Within r2SCAN+rVV10, ScOI in C2/m is found to have a density ρ of 4.67 g/cc, a formation energy with respect to competing phases of -25 meV per atom and an energy of cohesion of 5.68 eV per atom. Bi2ZnTiO6 in #107 was studied in r2SCAN, averaged at 300 K, where its average effective mass of holes equals 2.05 mₑ. Within r2SCAN+rVV10, ZrTi2Pt in #131 is found to have a calculated E_gap of 0.00 eV. Within r2SCAN meta-GGA, KInCl4 in #52 is found to have a magnetic moment per atom of 0.00 μB/atom. Within r2SCAN+rVV10, NaSnAs in #186 is found to have a magnetic moment per atom of 0.00 μB/atom. Ca3SnO in #166 (temperature: 300) was studied in PET-MAD, anharmonic (SCPH), on a structure that the potential relaxed and DFT didn't, where its MLIP-based SCPH lowest static phonon frequency of the superlattice at 300 K equals 44 cm^-1, its static ω of the softest cell-doubling phonon (T = 300 K, SCPH, ML potential) equals 44 cm^-1, its static frequency of the lowest Γ-point optical phonon, if polar, at 300 K from SCPH with a machine-learned potential equals 74 cm^-1, its anharmonicity measure σ including zero-point motion at 300 K from SCPH with a machine-learned potential equals 0.22, its vibrational free energy at 300 K from SCPH with a machine-learned potential equals -9.8 meV per atom and its dynamical stabilization temperature (SCPH, machine-learned potential) equals 0.0 K. MgPt4Al4 in #83 was studied in DFT (PBE), where its density ρ equals 9.94 g/cc, its formation energy with respect to competing phases equals 70 meV per atom, its energy of cohesion equals 5.06 eV per atom and its DOS at EF equals 0.28 per eV per atom. Within r2SCAN meta-GGA, LiCu3S8 in #12 is found to have a formation energy with respect to competing phases of 23 meV per atom and an energy of cohesion of 3.39 eV per atom. Within r2SCAN meta-GGA, AgP8I in #11 is found to have a magnetic moment per atom of 0.00 μB/atom. MoMn2P12 in #15 was studied in r2SCAN meta-GGA, where its total (electronic + ionic) dielectric constant equals 26.1. Within DD-RSH-CAM with spin-orbit coupling, NaHTe in #160 is found to have a calculated E_gap of 3.24 eV. PdHgCd2 in #139 was studied in r2SCAN meta-GGA, where its V/N equals 18.9 Å3/atom. Within r2SCAN, of the electrons alone, at long wavelengths, ordered Rb1.25Na1.75LuF6 in #1 is found to have a refr. index of 1.421 and an optical anisotropy Δn of 0.003. In the lab, GaP (F-43m) shows a highest zone-centre phonon of 367 cm⁻¹ (zinc blende, Raman spectroscopy). Within r2SCAN meta-GGA, 3C-GaP (remark: without LO-TO splitting) is found to have a highest optical phonon frequency at Γ of 360 cm^-1. Within r2SCAN+rVV10, LiMnBi in #129 is found to have a hole effective mass in the heaviest direction of 1.07 mₑ, an energy separation between the highest and second-highest valence bands at the VBM k-point of 0.05 eV, a minimum CB to CB+1 separation ΔE_min around the CBM of 0.00 eV and a closest approach in energy of the top valence band to the next lower band around the VBM of 0.00 eV. Within r2SCAN+rVV10, LiSnN in R-3m is found to have an E_form of -0.25 eV per atom. Within r2SCAN meta-GGA, high-temperature monoclinic BiPO4 is found to have a G-modulus of 37 GPa and a tensile modulus of 92 GPa. Within r2SCAN+rVV10, KP8 in #2 is found to have an E_form of -0.17 eV per atom. LiMg3In2 in P-62m was studied in r2SCAN meta-GGA, where its V/N equals 22.1 Å3/atom. LiNbRhGa in #216 was studied in HSE06 hybrid DFT, where its calculated E_gap equals 0.97 eV. KInMo2O8 in #164 was studied in HSE06 hybrid DFT, where its calculated direct gap Eg^dir equals 5.68 eV. Within r2SCAN+rVV10, Be2SnF6 in #5 is found to have a total (electronic + ionic) dielectric constant of 6.0. Zr3TaCN3 in #123 was studied in r2SCAN meta-GGA, where its magnetic moment per atom equals 0.00 μB/atom. CuSn2 in #140 was studied in r2SCAN meta-GGA, where its E_form equals 0.16 eV per atom. CsTlC4O4 in #8 was studied in HSE06, on the structure from r2SCAN, of the electrons alone, at long wavelengths, where its HSE06-calculated refractive-index anisotropy Δn equals 0.341 and its HSE06 refractive index equals 1.751. KBaNb2N4 in #99 (pair: Ba K) was studied in a learned potential, in random cells that it relaxed and DFT didn't, where its chemical ordering energy from an ML potential on its own optimized structures, without DFT reoptimization equals -5 meV per atom. Within r2SCAN meta-GGA, ZrCuSi in I4/mmm is found to have a magnetic moment per atom of 0.00 μB/atom. Within r2SCAN+U, LaCrF6 in #148 (remark: the magnetic order is undecided) is found to have a largest atomic magnetic moment of 2.40 μB, a magnetization of 0.37 T and a lowest energy among non-FM spin configurations, referenced to FM of 0.0 meV per magnetic atom. Within r2SCAN meta-GGA, TlAgTiTe3 in #11 (remark: without LO-TO splitting) is found to have a highest optical phonon frequency at Γ of 244 cm^-1. Within r2SCAN+rVV10, ordered KSn0.5Ge0.5H3 in #6 is found to have a magnetic moment per atom of 0.00 μB/atom. Within r2SCAN meta-GGA, YRh2 in Fd-3m is found to have a magnetic moment per atom of 0.00 μB/atom. Tm3ScTe6 in C2/m was studied in DFT (PBEsol), where its f-electron excitation energy to the unoccupied bands in the Hubbard-I approximation equals 5.8 eV.